DFT results

Calculations on a substitutional Mn impurity at the vanadium site (Mn_V) in Ti3VC2 (#194) (1 in 8) with SevenNet-0 (machine-learned potential) yield a substitution energy of -0.4 eV.
With r²SCAN, we obtain for Fe2Pd8Al(100) (#12) (6.6 Å film) a work function of 4.4 eV.
Calculations on a (100) film of Na2Tl3Br5 (about 13 Å thick (on the ordered crystal's own axes), with In for the outermost Tl) with HSE06 yield a theoretical band gap of 3.3 eV.
Calculations on a neutral missing Si atom (v_Si) (site 2 of 3) in Si7C (#121) (32-atom cell, Si-rich) with PET-OMAD-S (machine-learned potential) yield a formation energy of 3.0 eV.
Calculations on a substitutional In impurity at the Mg site (In_Mg) in MgTi3C (#221) (1 in 8) with PBEsol yield a density of states within about 0.4 eV of the Fermi level of 0.633 states/eV per atom.
With r²SCAN, we obtain for MoPd2Si3 (#26) a formation energy of -0.5 eV per atom.
With HSE06, we obtain for CsReCl6(11-20) (#148) (4.7 Å film) a net magnetic moment of 0.2 μB per atom.
Calculations on Hf3ZrO8 (P-42m) with r²SCAN yield a formation energy of -3.7 eV per atom.
With r²SCAN, we obtain for SrIrSiGe2 (#42) a mean distance from Si to its nearest neighbour of 2.316 Å.
Calculations on a substitutional Cl impurity at the P site (Cl_P) (8-fold site) in WP2 (#12) (8.33% Cl) with r²SCAN yield a lattice constant a of 8.475 Å, a lattice constant b of 3.205 Å, a lattice constant c of 7.533 Å, a mean distance from the doped site to its 8 nearest neighbours of 2.756 Å and a change in volume per atom of 1.589 %.
With PBEsol, we obtain for Ni3GeSi(11-20) (#187) (9.5 Å film) a surface energy of 1.8 J/m².
With r²SCAN, we obtain for S substituting for P (site 3 of 3) in Ga6P5As (P-4m2) (1 in 20) a substitution energy of 0.8 eV.
Calculations on Ti4Ru5Sn(110) (#123) (8.7 Å film) with r²SCAN yield a density of states within about 0.2 eV of the Fermi level of 0.598 states/eV per atom.
With PBEsol, we obtain for a substitutional Zr impurity at the Hf site (Zr_Hf) in HfCoAl2 (#123) (1 in 8) a density of states within about 0.4 eV of the Fermi level of 0.653 states/eV per atom and a largest spin moment on one atom of 0.299 μB.
Calculations on a substitutional Pt impurity at the Pd site (Pt_Pd) in pyrite-type PdN2 (1 in 16) with PBEsol (remark: doubtful) yield a substitution energy of 0.0 eV.
Calculations on MgNd2TiO6 (P21/c) with rigid-ion Morse (force field) (remark: without LO-TO splitting) yield a highest zone-center phonon frequency of 744 cm⁻¹.
Calculations on Zn2InPN4 (Pmn21) with PBEsol yield a lattice constant a of 6.375 Å, a lattice constant b of 5.501 Å, a lattice constant c of 5.226 Å, a density of 6.027 g/cm³, a mean distance to the nearest neighbour of 1.809 Å and a mean distance from P to its 4 nearest neighbours of 1.664 Å.
Calculations on Th3P4-type Pa3As4 with SG4 yield a density of states within about 0.4 eV of the Fermi level of 1.463 states/eV per atom.
Calculations on a neutral missing Ru atom (v_Ru) in LiSr2RuO6 (#225) (40-atom cell, from the pure elements) with optB88-vdW (remark: doubtful: it includes the strain energy of another functional's geometry) yield a formation energy of 12.1 eV.
With PBEsol, we obtain for CoTe2 (#12) a formation energy of -0.3 eV per atom. As measured, CoTe2 (Pnnm) has a formation enthalpy of -19.5 kcal/mol (measured at 603-723 K, corrected to 298 K with estimated heat capacity change, emf cell).
With SevenNet-0 (machine-learned potential), we obtain for La2IrAg (R-3m) a lowest optical phonon at the zone centre (negative if imaginary) of 66.18 cm⁻¹.
With r²SCAN, we obtain for the (001) surface of LaScO3 (P21/m) (19.2 Å film) a theoretical smallest direct gap of 3.924 eV. Experiment gives bulk LaScO3 (Pnma) a band gap of 6.0 eV (onset of optical conductivity).
Calculations on the (11-20) surface of Ca2Ni3CuSi2 (P3m1) (9.9 Å film) with PET-OMat-S (machine-learned potential) yield a surface energy of 1.3 J/m².
Calculations on Ba2Pd6AlSb(11-20) (#166) (6.8 Å film) with HISS (remark: doubtful: the cells may differ in a second way, such as a distortion that only some of them made, so their differences needn't come from the stated change) yield a density of states within about 0.2 eV of the Fermi level of 0.200 states/eV per atom.